{"formula": "TaNbC2 (tantalum niobium carbide)", "sg": "R-3m, No. 166", "case": "(11-20) surface, thickness t = 4.7 Å", "xc": "DFT-PBEsol", "γ_surf [J/m^2]": 3.63}
{"formula": "nickeline (NiAs)", "sg": "P63/mmc", "xc": "MACE-MPA-0 (machine-learned potential)", "cell volume per atom [Å3/atom]": 14.6, "measured": "volume 14.07 Å³/atom (diffraction)"}
{"formula": "TiZrGe2Si2", "sg": "F222, No. 22", "case": "Zr_{Ti}^{×} defect, supercell of 36 atoms", "xc": "DFT-PBE", "mean outward relaxation of the nearest neighbours around the defect [Å]": 0.047, "maximum host-atom displacement [Å]": 0.061}
{"formula": "In3Al2GaN6 (indium aluminum gallium nitride)", "sg": "Cm, No. 8", "xc": "DFT-PBE", "remark": "doubtful: it includes the strain energy of another functional's geometry", "alloy formation enthalpy from the R3m parent compounds InGaN2 and InAlN2 [meV per atom]": -0.894}